Computed values

Within r2SCAN, NaVO3 (space group Pc) is found to have a V/N of 11.3 Å³ per atom. Experiment gives NaVO3 (Cc) a volume of 13.74 Å³/atom (diffraction). Within r2SCAN, LaPd3 (space group I4/mmm) is found to have an electrical resistivity at 300 K of 33.9 μΩ cm. NiBeN (space group P-6m2) was studied in r2SCAN, where its magnetization M equals 0.31 μB per atom. Within r2SCAN+rVV10, RbBaInI4 (space group Cc) is found to have a ΔHf of -1.52 eV per atom. Ti₃Se₂S₄ (space group C2/m) was studied in r2SCAN, where its ΔHf equals -1.43 eV per atom. Ga₃As₂SCl (space group R3m) was studied in vdW-DF3-opt2, where its magnetization M equals 0.00 μB per atom. ZrAgCsS₃ (space group Cmcm) was studied in r2SCAN, where its magnetization M equals 0.00 μB per atom. Within r2SCAN, Ru₂Th (space group Fd-3m) (remark: the magnetic order is undecided) is found to have a site magnetic moment (max.) of 0.24 Bohr magnetons and a magnitude of the spin polarization at the Fermi level of 48 %. Cd₃Ca (space group Pm-3m) (compare: structure) was studied in BEEF-vdW, where its energy of formation ΔEf at the BEEF-vdW level equals -0.256 eV per atom, its BEEF-vdW ensemble spread in E_form equals 0.067 eV per atom, its uncertainty in the energy above the trial's reported lower-energy polymorph equals 34 meV/atom and its fraction of the ensemble placing it below the lower-energy structure in its trial report equals 33 %. Experiment gives Cd3Ca (phase not stated) a formation enthalpy of -30 kcal/mol, or -0.325 eV/atom (298 K). K₄Ge₂SiTe₆ (space group P1) was studied in PBEsol, where its V/N equals 34.2 Å³ per atom. Within r2SCAN, TcReMo₆ (space group P4/mmm) is found to have a ΔHf of 0.03 eV per atom. Within r2SCAN+rVV10, potassium azide (KN₃) (space group Pnnm) is found to have a calculated band gap of 5.04 eV. Within r2SCAN, IrNa₄Ge (space group P4/nmm) is found to have a V/N of 28.7 Å³ per atom. ScY₃Ge₃ (space group R3c) was studied in r2SCAN, where its ΔHf equals -0.97 eV per atom. Within r2SCAN, Sn₂KBrF₄ (space group P4/mmm) is found to have a mass density of 4.62 g/cc and a cohesive energy (E_coh) of 3.82 eV per atom. AlInSi₂Te₆ (space group R3) was studied in r2SCAN+rVV10, where its V/N equals 30.1 Å³ per atom.